Computed values

crystal, symmetry, system, method, remark, calculated VBM–CBM gap [eV], measured
ScInBiO2, I4mm, -, OFR2, -, 0.00, -
tetragonal BaYLiAg, I4/mmm, -, HSE, -, 0.00, -
trigonal Mg2SnTe3, P-3m1, -, r²SCAN, doubtful: the gap is so narrow that the bands may be crossed or inverted, 0.06, -
hexagonal ZnTe, P6422, -, HSE, -, 1.28, "ZnTe (cubic, F-43m): band gap = 2.26 eV (300 K)"
monoclinic K2HOCl, P21/m, -, GGA-PBEsol, -, 3.84, -
Zn4As2IBr, I-4, +1.6% biaxial strain in the (100) plane, DD-r²SCANH, -, 2.49, -
orthorhombic ordered MgNi2As0.5P1.5, Amm2, -, PBEsol+DMFT, -, 0.00, -
monoclinic ordered AuAlSe1.5Te0.5, C2, at 4 GPa, DD-r²SCANH, -, 2.04, -
tetragonal ordered In0.25Ga0.25Al0.5Sb, P-4m2, at 3 GPa, HSE, -, 1.27, -
monoclinic Ga6P3SbAs2, Cm, -, r²SCAN+D3(BJ)-ATM, -, 0.68, -
cubic Ca4Ni, Pm-3m, -, r²SCAN, -, 0.00, -
BaIrRhO6, P312, "+1% uniaxial strain along [0001], other dimensions held", DFT-LDA, -, 0.00, -
Zn3SSe2, Imm2, -, HSE, -, 2.68, -
CuAu-ordered CuAlSe2, P-4m2, "+1.6% uniaxial strain along [110], other dimensions held", GW (G0W0 from HSE06), -, 2.28, unstrained CuAlSe2 (I-42d): band gap = 2.61 eV (diffuse reflectance)
BaPtZn, P63/mmc, +2% uniaxial strain along [11-20], r²SCAN+D3(BJ), -, 0.00, -
tetragonal Ti4WIr3, I4/mmm, -, BLYP, -, 0.00, -
Mg2ZnO3, P3m1, at 12 GPa, N12-SX, -, 4.07, -
zinc-blende CaTe, -, -, GW (G0W0 from r²SCAN), -, 4.58, CaTe (Fm-3m): optical gap = 4.1 eV
monoclinic InGaB2As3Sb, Cm, -, HSE, doubtful, 0.28, -
In3Li, Pm-3m, -, r²SCAN+D3(BJ)-ATM, -, 0.00, -
tetragonal NbAuIn2, P4/mmm, -, HSE, -, 0.00, -
monoclinic CdSnO3, P21/m, -1.5% uniaxial strain along [010], HSE12, -, 2.91, unstrained CdSnO3 (Pnma): band gap = 3.0 eV (powder)
tetragonal V4CoZn, P4/mmm, -, HSE, -, 0.00, -
monoclinic ordered Mg0.4Cd0.2Hg0.2Zn0.2Se, Cm, on the lattice of Mg2CdHgZnS5, HISS+SOC, -, 2.71, -
tetragonal MgHf2Pd3, P4/mmm, -, HISS, -, 0.00, -
orthorhombic Au2Al, Cmmm, -, r²SCAN+D3(BJ)-ATM, -, 0.00, "Au2Al (phase not stated): band gap = 0 eV (metallic, no gap)"
orthorhombic ordered In0.5Al0.5P0.5As0.5, Pmm2, -1.5% uniaxial strain along [001], r²SCAN, -, 1.36, -
rhombohedral BaBi2Te4, R-3m, -, HSE, -, 1.00, -
anti-Ruddlesden–Popper Ca4As2O, I4/mmm, on the lattice of Ca4P2O, GGA-PBEsol, -, 0.96, -
tetragonal ordered Sc0.5Al0.5N, P4/mmm, -1.2% biaxial strain in the (001) plane, r²SCAN, -, 1.09, -
tetragonal In6P2As3Sb, P-4m2, -, HSE, -, 0.43, -
rhombohedral ordered Sn0.4Si0.2Ge0.4, R3m, at 8 GPa, HSE, -, 0.00, -